{"compound": "Na4Sn2Se3STe2", "space_group": "P1", "method": "r²SCAN", "calculated Eg^dir [eV]": 2.006}
{"compound": "stannite HgCu2SiTe4", "space_group": "I-42m", "method": "B3LYP", "calculated Eg^dir [eV]": 1.132}
{"compound": "tetragonal Ga3BN2P2", "space_group": "P-4m2", "method": "HSE", "calculated Eg^dir [eV]": 0.988, "polycrystalline shear modulus in the Voigt-Reuss-Hill approximation [GPa]": 100.7, "E_Hill [GPa]": 247.6, "elastic constant C11 [GPa]": 308.1, "elastic constant C12 [GPa]": 42.02, "elastic constant C13 [GPa]": 107.1}
{"compound": "wurtzite BP", "space_group": "P6_3mc", "method": "GLLB-SC", "calculated Eg^dir [eV]": 3.342, "expt.": "BP (F-43m): smallest direct gap 4.25 eV (film, photo- and electroreflectance)"}
{"compound": "Sc2BiSbSe4Te2", "space_group": "Cm", "method": "HSE06+D3(BJ)", "calculated Eg^dir [eV]": 1.146, "hole effective mass (harmonic mean over directions) [m₀]": 0.234}
{"compound": "Sc4Se3SCl4", "space_group": "Fmm2", "method": "DD-RSH-CAM", "calculated Eg^dir [eV]": 3.220}
{"compound": "trigonal InLiS2", "space_group": "P-3m1", "method": "HSE", "calculated Eg^dir [eV]": 3.463, "expt.": "InLiS2 (Pna21): band gap 3.56 eV (298 K)"}
{"compound": "zircon-type VLuO4", "space_group": "I4_1/amd", "system": "at 6 gigapascals", "method": "HSEsol", "calculated Eg^dir [eV]": 4.469, "expt.": "VLuO4 (I41/amd) at ambient pressure: band gap 3.8 eV (single crystal)"}
{"compound": "tetragonal AlInSc2N4", "space_group": "P4mm", "system": "(001) biaxial strain, ε = +2.25%", "method": "HSE", "calculated Eg^dir [eV]": 1.486, "E(ε) − E(0) [meV atom⁻¹]": 11.50, "⟨σ∥⟩ (tension positive) [GPa]": 7.306}
{"compound": "orthorhombic Y2O3", "space_group": "Pbcn", "system": "at 5 gigapascals", "method": "HSE", "calculated Eg^dir [eV]": 6.035, "expt.": "Y2O3 (bixbyite, Ia-3) at ambient pressure: band gap 5.5 eV"}
{"compound": "tetragonal Ta2ZnO6", "space_group": "P4_2/mnm", "system": "+3% uniaxial strain parallel to [001]", "method": "DD-r2SCANH", "calculated Eg^dir [eV]": 4.937, "expt.": "unstrained Ta2ZnO6 (Pbcn): band gap 4.36 eV"}
{"compound": "rhombohedral RhNa2CsCl6", "space_group": "R-3", "system": "at 8 gigapascals", "method": "LMBJ", "calculated Eg^dir [eV]": 3.142}